Calculated properties

PbCl2-type barium diiodide | PBE+D3 | formation energy: -1.86 eV/atom [observed: formation enthalpy = -2.092 eV/atom (298.15 K, solution calorimetry)]
calcite-type vanadium(III) borate | revPBE+D3 | formation energy: -2.19 eV/atom
YMnO₃ (yttrium manganate) (P6₃cm, hexagonal) | PBE+U | formation energy: -2.97 eV/atom
stage-1 rubidium graphite | BLYP | formation energy: -0.02 eV/atom [observed: formation enthalpy = -11.6 kcal/mol (298 K)]
B2 IrAl | OFR2 | formation energy: -0.93 eV/atom [observed: formation enthalpy = -185.5 kJ/mol, or -0.9613 eV/atom (powder, direct synthesis calorimetry)]
wurtzite ZnO (P63mc) | HSE06 | formation energy: -1.54 eV/atom [observed: formation enthalpy = -350.5 kJ/mol (hexagonal, 298 K)]
Co₃O₄ (cobaltosic oxide) (Fd-3m, cubic) | HSEsol | formation energy: -1.51 eV/atom [observed: formation enthalpy = -1.347 eV/atom (cubic, 298 K)]
C15 ZrFe₂ (Fd-3m, cubic) | BLYP | formation energy: -0.28 eV/atom [observed: formation enthalpy = -75 kJ/mol (give or take 0.021, at 298 K, from a review of thermodynamic studies)]
CsTmZnTe3 (Cmcm) | rVV10 | formation energy: -1.07 eV/atom
CsCl-type ZrIr | B3LYP | formation energy: -0.98 eV/atom
Pb₂O₃ (dilead trioxide) (P2₁/c, monoclinic) | r²SCAN+D3 | formation energy: -1.13 eV/atom [observed: formation enthalpy = -491.7 kJ/mol (298 K)]
FeB-type YNi | r²SCAN+D4 | formation energy: -0.36 eV/atom
holmium orthoferrite (HoFeO₃) | HSE06+D3 | formation energy: -2.85 eV/atom [observed: formation enthalpy = -1364 kJ/mol, or -2.828 eV/atom (298.15 K, solid-state electrochemical cells and DSC)]
Sc₅Ga₃ (P6₃/mcm, hexagonal) | HSEsol | formation energy: -0.60 eV/atom [observed: formation enthalpy = -475.2 kJ/mol (powder, 298 K, direct synthesis calorimetry)]
ThCr2Si2-type LaPd₂As₂ | r2SCAN | formation energy: -1.00 eV/atom
L21 Ru₂VSi | r²SCAN+D3 | formation energy: -0.67 eV/atom